{"compound": "cadmium selenite (CdSeO₃)", "space_group": "Pnma, orthorhombic", "system": "(010)-plane biaxial strain: +1.6%", "method": "DFT-PBEsol", "volume [Å³ per atom]": 13.6, "measured": "unstrained CdSeO3 (Pnma): volume 13.43 Å³/atom (298 K, diffraction)"}
{"compound": "Ni4AuCuSn2", "space_group": "R-3m", "method": "MACE-MPA-0 (machine-learned potential)", "shear modulus (Hill average) [GPa]": 26.58, "Young's modulus (Hill average) [GPa]": 75.40, "elastic constant C11 [GPa]": 238.5, "elastic constant C12 [GPa]": 125.9, "elastic constant C13 [GPa]": 106.5, "elastic constant C33 [GPa]": 234.0}
{"compound": "tetragonal PTO", "method": "DFT-PBEsol", "remark": "doubtful: it relaxed to a cell whose proportions differ from the given one's by over 8%", "volume [Å³ per atom]": 12.6, "measured": "volume 12.67 Å³/atom (158 K, diffraction)"}
{"compound": "GeTiO₃", "space_group": "Pm3̄m, cubic", "method": "MACE-MPA-0 (machine-learned potential)", "remark": "without LO-TO splitting", "highest zone-center phonon [cm⁻¹]": 521}
{"compound": "TiSnF8", "system": "sheet, +1% biaxial strain in its plane", "method": "LAK", "ionization energy [eV]": 11.28}
{"compound": "Mn₅SnGe₂", "space_group": "Pbam, orthorhombic", "method": "DFT-PBE", "largest spin moment on one atom [μB]": 2.620}
{"compound": "In₂ClI", "space_group": "Amm2, orthorhombic", "method": "rVV10", "longest distance from In to its first shell of neighbours [Å]": 3.806}
{"compound": "MgScSe₂I", "space_group": "I4̄m2, tetragonal", "system": "under 6 GPa pressure", "method": "HSE03", "calculated band gap [eV]": 2.48}
{"compound": "GeScInSe₄", "space_group": "I4̄m2, tetragonal", "system": "(001)-plane biaxial strain: +3%", "method": "DFT-PBEsol", "volume [Å³ per atom]": 24.5}
{"compound": "Cd₃SSe₂", "space_group": "P3̄m1, trigonal", "method": "DFT-PBE", "lowest optical phonon at the zone centre (negative if imaginary) [cm⁻¹]": -29.06}
{"compound": "BaCaHf₂O₆", "space_group": "Pm, monoclinic", "method": "MACE-MPA-0 (machine-learned potential)", "remark": "doubtful", "bulk modulus [GPa]": 142}
{"compound": "HfNbCN", "space_group": "P3m1, trigonal", "method": "PET-OMat-S (machine-learned potential)", "shear modulus (Hill average) [GPa]": 113.5, "Young's modulus (Hill average) [GPa]": 295.0, "elastic constant C11 [GPa]": 428.4, "elastic constant C12 [GPa]": 153.6, "elastic constant C13 [GPa]": 112.1, "elastic constant C33 [GPa]": 613.0}
{"compound": "chalcopyrite magnesium silicon arsenide", "space_group": "I4̄2d, tetragonal", "method": "PET-OMAD-S (machine-learned potential)", "volume [Å³ per atom]": 23.4}
{"compound": "TiTaRuAl", "space_group": "P4mm, tetragonal", "method": "DFT-PBEsol", "volume [Å³ per atom]": 15.6}
{"compound": "rock-salt ZrO", "space_group": "Fm-3m", "method": "DFT-PBEsol", "remark": "without LO-TO splitting", "highest zone-center phonon [cm⁻¹]": 400}
{"compound": "FeNi", "space_group": "P-6m2", "method": "rVV10", "magnetic moment [μB per atom]": 1.57, "measured": "Fe0.5Ni0.5 (alloy, Fm-3m): saturation moment per atom 1.69 μB (experimental value quoted from Swartzendruber et al.)"}